1. Y4Ag in I4/m: HLE17 electronic density of states near the Fermi level (within about 0.4 eV) 1.428 states/eV per atom
2. ReRb2I6 in Fm-3m, No. 225, (111)-oriented surface, 6.5 Å film: HSE12 (remark: not the ground state) ionization potential (IP) 6.39 eV
3. Zn3CdS2Te2 in P3m1, No. 156, Se_Te defect (site 1 of 2), 1 in 8: HSE06 (remark: doubtful: it includes the strain energy of another functional's geometry) substitutional energy -0.56 eV
4. HgMgSi2P4 in I-4, No. 82: r2SCAN0 theoretical energy gap 2.97 eV
5. Al3In4As6Sb in Cm, No. 8, V_As^{0} defect (site 3 of 6), 42-atom cell, from the pure elements: SevenNet-l3i5+D3(BJ) (machine-learned potential) E_form 1.51 eV
6. Zn2Pb3S2Te3 in Cm, No. 8, Pb_Te^{0} defect (site 3 of 3), 30-atom cell, from the pure elements: r2SCAN+SOC (remark: doubtful: it includes the strain energy of another functional's geometry) E_form 1.77 eV
7. Sn2Au2Ba in P4/nmm, No. 129: r2SCAN volume 26.4 Å^3/atom; vs expt.: volume 25.76 Å³/atom (273 K, diffraction)
8. SnZrSe4 in Cmc2_1, No. 36, atomically thin sheet, 2 layers: LDA theoretical energy gap 0.63 eV
9. PbSnO3 in R-3, No. 148: LDA volume 15.8 Å^3/atom; vs expt.: PbSnO3 (Fd-3m): volume 15.39 Å³/atom (diffraction)
10. Sr3CaCu2Sb2 in P-4m2: PBEsol volume 27.8 Å^3/atom
11. Ga2Hf8C3N3 in P-3m1, No. 164, H_i^{0} defect, 48-atom cell: PBEsol electronic density of states near the Fermi level (within about 0.4 eV) 0.232 states/eV per atom
12. InAgLa4 in P4/mmm, No. 123, (110)-oriented surface, 11.1 Å film: HSEsol (remark: doubtful: it includes the strain energy of another functional's geometry) surface formation energy 0.76 J/m^2